According to DFT (r2SCAN), the (111) surface of Ti2Si2O7 in C2/m has a specific surface energy of 1.14 J m-2.
According to DFT (r2SCAN), Si2(CN2)N2 in Aea2 has a magnetic moment of 0.00 μB/atom.
At the DFT (r2SCAN) level, a (201) slab of ordered ScSe₀.₇₅S₀.₂₅ in Cmmm, no. 65 shows a workfunction of 2.88 eV.
Experiment gives Ni0.5Pt0.5 (alloy, Fm-3m) a saturation moment per atom of 0.22 μB (average moment per atom). According to OFR2, L10 PtNi in P4/mmm, no. 123 has a magnetic moment of 0.53 μB/atom.
At the G0W0 from r2SCAN level, InAl2N3 in Cmc21 shows a G0W0-corrected r2SCAN minimum direct band gap of 3.03 eV.
According to G0W0 with spin-orbit coupling, Zn₂CdTe₃ in Cc, no. 9 has a calculated band gap of 1.96 eV.
According to PBEsol+DMFT at 600 K, paramagnetic, Fe₇Si₄O₁₆ in P2₁/c, no. 14 has a largest DMFT instantaneous local moment m_inst along the spin quantisation axis of 4.80 Bohr magnetons and a largest long-lived local moment along one axis in paramagnetic DMFT of 4.78 Bohr magnetons.
At the a fit to the RPA's screening (on r2SCAN's bands) level, NaGeBO₄ in I4̄, no. 82 shows a screening parameter μ of 1.40 Å⁻¹.